Simulation summary

SbSeCl (R-3m), sheet, 2 layers
functional: HSE12+SOC
calculated minimum direct band gap: 2.271 eV
hole effective mass (harmonic mean over directions): 0.967 m₀

MnFe₂Al (F-43m, No. 216)
functional: HSE06
electronic density of states near the Fermi level (within about 0.4 eV): 0.409 states/eV per atom
spin polarization around the Fermi energy: 14.92 %
highest spin moment of any atom: 3.725 μ_B

TaNb₂ (I4/mmm, No. 139), (001)-oriented surface, 19.7 Å film
functional: HISS+SOC
remark: doubtful: it includes the strain energy of another functional's geometry
surface energy: 2.5 J m⁻²

FrLiHgS₂ (I-4m2, No. 119), Vac_{Li}⁰, 25-atom cell
functional: r2SCAN-L
calculated largest energy gap near the Fermi level: 1.447 eV
calculated HOMO-LUMO energy gap ΔE_HL: 0.000 eV

SrYSe₂F (P4/nmm, No. 129)
functional: HSE06
lattice parameter a: 4.101 angstrom
c lattice constant: 14.47 angstrom
density: 4.825 g/cm3
average nearest-neighbor distance: 2.621 angstrom
shortest interatomic distance d_min: 2.490 angstrom

TiW₂NbSe₈ (P-6m2, No. 187), Sb_{W}, 1 in 8
functional: r2SCAN+rVV10
ΔE_sub: 3.9 eV

TlCu₂InCl₆ (R-3, No. 148), Cd_{In}, 1 in 4
functional: r2SCAN
lattice parameter a: 6.691 angstrom
c lattice constant: 21.55 angstrom
mean dopant-site bond length (CN = 6): 2.623 angstrom
ΔV/V (per-atom volumes): 0.512 %

LaAgSb₂ (P4/nmm, No. 129)
functional: PBEsol
ΔH_f: -0.8 eV per atom

ScPd₅Ag₂, film with its surfaces parallel to the (100) planes, about 8 Å thick ({110} on the underlying tetragonal axes), with Cu for the outermost Ag
functional: HSE06
workfunction: 4.6 eV

Ti6In2O (Fm-3m), (111) surface, 14.3 Å film
functional: HISS
remark: doubtful
workfunction: 4.5 eV

SrCa₂Te₃ (Immm, No. 71), (001)-oriented surface, 20.4 Å film
functional: HSE06
average nearest-neighbor distance: 3.175 angstrom
film thickness (nucleus to nucleus): 18.64 angstrom
shortest interatomic distance d_min: 3.081 angstrom

Au₅CuSn₆ (P-31m, No. 162), (11-20)-oriented surface, 11.2 Å film
functional: optB88-vdW
remark: doubtful: it includes the strain energy of another functional's geometry
surface energy: 0.9 J m⁻²

L12 TaCo₃ (Pm-3m, No. 221), (311)-oriented surface, 6.5 Å film
functional: optB88-vdW
remark: doubtful: it includes the strain energy of another functional's geometry
surface energy: 3.3 J m⁻²

Ge3SiC (C2/m), neutral C-on-Si antisite, 30-atom cell, from the pure elements
functional: r2SCAN+SOC
remark: doubtful: it includes the strain energy of another functional's geometry
formation energy E_f: 0.8 eV

CoPd3 (C2/m)
functional: EAM (force field)
cell volume per atom: 14 Å3/atom

La6AlCrO2 (Fm-3m)
functional: HSE06
remark: doubtful: it includes the strain energy of another functional's geometry
ΔH_f: -1.3 eV per atom

Pt₂ZnGe₂ (P-3m1, No. 164), (0001)-oriented surface, 10.3 Å film
functional: PBEsol
surface energy: 0.6 J m⁻²

β-MgMoO₄ (C2/m, No. 12), Sn_{Mo} (site 2 of 2), 1 in 4
functional: r2SCAN
calculated largest energy gap near the Fermi level: 2.219 eV
calculated HOMO-LUMO energy gap ΔE_HL: 0.824 eV
expt.: undoped MgMoO4 (C2/m): band gap 4.97 eV (single crystal, optical absorption edge)

SrMgLaIn (F-43m, No. 216), (110)-oriented surface, 5.6 Å film
functional: HSE03
workfunction: 2.7 eV

La₃RhIn₃Si₂ (P31m, No. 157), In_{La}⁰, 27-atom cell, from the pure elements
functional: HSE06
remark: doubtful: it includes the strain energy of another functional's geometry
formation energy E_f: 2.6 eV

eta-AuSn₄ (Ccce, No. 68), (010)-oriented surface, 17.6 Å film
functional: SOGGA
remark: doubtful
electronic density of states near the Fermi level (within about 0.2 eV): 0.511 states/eV per atom

Sr₃AuSn₃ (P-1, No. 2), Au_{Sn}⁰ (next to 2 Sn), 28-atom cell
functional: PBEsol
electronic density of states near the Fermi level (within about 0.4 eV): 0.429 states/eV per atom

ordered ScSe₀.₂₅S₀.₇₅ (Cmmm, No. 65), Cl_{S} (site 1 of 2), 1 in 12
functional: r2SCAN
ΔE_sub: 2.1 eV

Ca3UO6 (R-3), Cu substituting for Ca, 1 in 12
functional: PBEsol
M_tot per cell: 1 μ_B
highest spin moment of any atom: 0.539 μ_B

Ca₆AuAg (I4/mmm, No. 139), (100)-oriented surface, 5.2 Å film
functional: optB88-vdW
workfunction: 2.8 eV

SnSi₈C (P1, No. 1), Vac_{Si}⁰ (site 8 of 8), 30-atom cell
functional: HSE06
calculated HOMO-LUMO energy gap ΔE_HL: 0.000 eV

Ta₃Zn₂N (P4₁32, No. 213)
functional: HSE06
calculated band gap: 0.0 eV

CoNi₂Cu₃ (Pm, No. 6)
functional: PBEsol
magnetic moment per atom: 0.4 μ_B/atom

YGaAl₂ (P4/mmm, No. 123)
functional: PBEsol
electronic density of states near the Fermi level (within about 0.4 eV): 0.343 states/eV per atom

FeIr₆Pt (P4/mmm, No. 123), Vac_{Fe}⁰, 32-atom cell, from the pure elements
functional: PBEsol
formation energy E_f: 2.5 eV

SrB₂C₂ (I4/mcm, No. 140)
functional: HISS
electron effective mass m*: 0.70 m₀

Hf2Ti4In3 (C2/m)
functional: PBEsol
electronic density of states near the Fermi level (within about 0.4 eV): 1.035 states/eV per atom